Calculated properties

SOGGA run on Sn₃Ca₂ (Immm) finished: calculated band gap E_g = 0.00 eV
hybrid DFT (HSE06) run on PbAg₂SrCl₆ (R-3) finished: calculated smallest direct gap = 4.831 eV
r2SCAN+SOC run on MoHf₃N₄ (I4/mmm) finished: electronic density of states near the Fermi level (within about 0.2 eV) = 0.490 states/eV per atom
DFT-PBEsol run on bismuth oxysulfide (P-3m1), biaxially strained by +2% in the (0001) plane finished: calculated band gap E_g = 1.53 eV
HSE06+BSE run on RbMgScCl6 (P312) finished: E_B of the lowest-lying direct exciton = 1.969 eV, first bright exciton energy E_X = 4.062 eV, n(589 nm) with excitonic effects = 1.799
PET-OMAD-S (machine-learned potential) run on Sn₄Ge₃PbSi₂ (R3m) finished: Hill-averaged shear modulus G_H = 22.30 GPa, Young's modulus E in the Hill approximation = 58.23 GPa, C11 = 81.19 GPa, C12 = 34.86 GPa, C13 = 30.80 GPa, C33 = 94.65 GPa
DFT (LDA) run on PdAu₂SrGe (Imm2) (remark: doubtful: it includes the strain energy of another functional's geometry) finished: heat of formation = -0.53 eV/atom
PBEsol+DMFT run on GaCuMn (P6₃/mmc), biaxially strained by +0.8% in the (11-20) plane finished: maximum dynamically screened moment of a d shell in the paramagnetic state = 3.317 Bohr magnetons, max. d-shell μ_inst = 3.512 Bohr magnetons
DFT (r2SCAN) run on InIrFeHf (F-43m), biaxially strained by +1.2% in the (110) plane finished: crystal density = 13.88 g/cm³, mean nearest-neighbour distance = 2.740 angstrom, shortest Fe nearest-neighbour distance = 2.738 angstrom, distance from iron to the furthest atom in its first coordination sphere = 2.784 angstrom, strain perpendicular to the (110) plane = -0.838 %
CAM-B3LYP run on α-silicon nitride (P31c), +6.75% shear, axes [0001] and [11-20] finished: calculated band gap E_g = 9.28 eV [lab value: unstrained Si3N4 (P31c): optical gap 5.6 eV (powder, diffuse reflectance edge)]
MACE-MPA-0 (machine-learned potential) run on Sn₂Cu (Pnnm), constrained to the AuSn₂ lattice (remark: doubtful: it relaxed to a cell whose proportions differ from the given one's by over 8%; without LO-TO splitting) finished: highest Γ-point phonon frequency = 137 cm^-1
DFT-PBEsol run on HfCo2Ag (P4/mmm), on the lattice of HfCo2Cu (remark: without LO-TO splitting) finished: highest Γ-point phonon frequency = 286 cm^-1
RPA@r2SCAN run on SnAu (Pm-3m) finished: total energy with respect to the P63/mmc structure = 129.7 meV/atom
DFT-PBEsol run on HgCdZnO₃ (P1) finished: bulk elastic modulus = 111 GPa
vdW-DF-cx run on WTa₂Zr (P4/mmm) finished: electronic density of states near the Fermi level (within about 0.2 eV) = 1.293 states/eV per atom, Fermi-surface average of v_F = 4.094 10⁵ m/s
hybrid DFT (HSE06) run on SnTi₃ (Pm-3m), uniaxial [111] strain of +0.5% finished: cell volume per atom = 17.9 A^3/atom
DFT-PBEsol run on HgBe₃Te₄ (P-43m), biaxially strained by -3% in the (110) plane (remark: without LO-TO splitting) finished: highest Γ-point phonon frequency = 509 cm^-1
DFT (LDA) run on GaIn₃S₄ (Cmcm) (remark: doubtful: it relaxed to a cell whose proportions differ from the given one's by over 8%) finished: cell volume per atom = 23.0 A^3/atom
DFT-PBEsol run on ZrAg₂KCsS₄ (P2), biaxially strained by +2.4% in the (010) plane finished: lowest zone-centre optic mode frequency (negative when imaginary) = 16.79 cm^-1, mean electronic dielectric constant ε_∞ = 4.763, directionally averaged long-wavelength refractive index = 2.182
SevenNet-0+D3(BJ) (machine-learned potential) run on BiSbSTeSe (Cm) finished: bulk elastic modulus = 42 GPa
HSEsol run on Fe5NiGa2 (I4/mmm) (remark: doubtful: the cell isn't fully relaxed) finished: electronic density of states near the Fermi level (within about 0.4 eV) = 0.337 states/eV per atom, DOS spin polarization near E_F = -28.31 %, largest local spin magnetic moment μ_spin = 3.015 Bohr magnetons, alloy formation enthalpy from the Pm-3m parent compounds Fe₃Ga and Ni₃Ga = -10.77 meV/atom
PET-OMat-S (machine-learned potential) run on Na2Hf2O5 (C2/m) finished: cell volume per atom = 17.0 A^3/atom
DFT (r2SCAN) run on AlB2-type scandium diboride, uniaxial [0001] strain of -1.5% finished: cell volume per atom = 9.9 A^3/atom [lab value: unstrained ScB2 (P6/mmm): volume 10.08 Å³/atom (diffraction)]
DFT-PBEsol run on beryllium hydride (I-42d), uniaxial [100] strain of -2.4% finished: cell volume per atom = 7.4 A^3/atom [lab value: unstrained BeH2 (Ibam): volume 8.09 Å³/atom (diffraction)]